Simulation summary

## cubic perovskite caesium lead chloride, -3% biaxial strain in the (001) plane, other dimensions held
SCAN results
directionally averaged hole effective mass (harmonic mean): 0.167 m0
E(ε) − E(0): 16.46 meV atom⁻¹
mean biaxial stress (tension positive): -2.429 GPa

## orthorhombic CuPt [Pmmn]
PET-OMAD-S (machine-learned potential) results
modulus of rigidity (Hill average): 61.54 GPa
Young's modulus (Voigt–Reuss–Hill average): 167.7 GPa
polycrystalline Poisson's ratio ν (Hill average): 0.363
polycrystalline longitudinal sound velocity: 4.237 km/s
vt (polycrystal): 1.965 km/s
Debye temperature from elastic wave velocities: 276.9 K
experiment: CuPt (R-3m): Debye temperature = 314 K (from the low-temperature heat capacity, on a sample with 50.44 at.% Pt)

## orthorhombic CoAgRu [Pmm2], on the lattice of RuIrCo
LDA results
magnetization M: 0.53 μ_B/atom

## tetragonal NiPt4Fe4Mn [P4mm]
r²SCAN results
N(E) within ~0.2 eV of EF: 0.576 states/eV per atom
near-EF spin polarization: -49.12 %
maximum site-projected spin moment: 3.744 μB

## tetragonal NiPt2W3 [P4/mmm]
HSE03 results
N(E) within ~0.2 eV of EF: 0.533 states/eV per atom
modulus of rigidity (Hill average): 159.3 GPa
Young's modulus (Voigt–Reuss–Hill average): 408.8 GPa
elastic constant C11: 659.8 GPa
elastic constant C12: 104.1 GPa
elastic constant C13: 197.5 GPa

## tetragonal Hf2OCl5 [I4/mmm], +1% biaxial strain in the (001) plane
mBEEF results
N(E) within ~0.2 eV of EF: 0.344 states/eV per atom

## orthorhombic C3H7NO2Se [P212121]
r2SCAN+D3(BJ) results
E_form: -0.45 eV/atom

## GaAlBP3 [Cm], on the lattice of GaAlBAs3
HSE results
calculated E_gap: 1.71 eV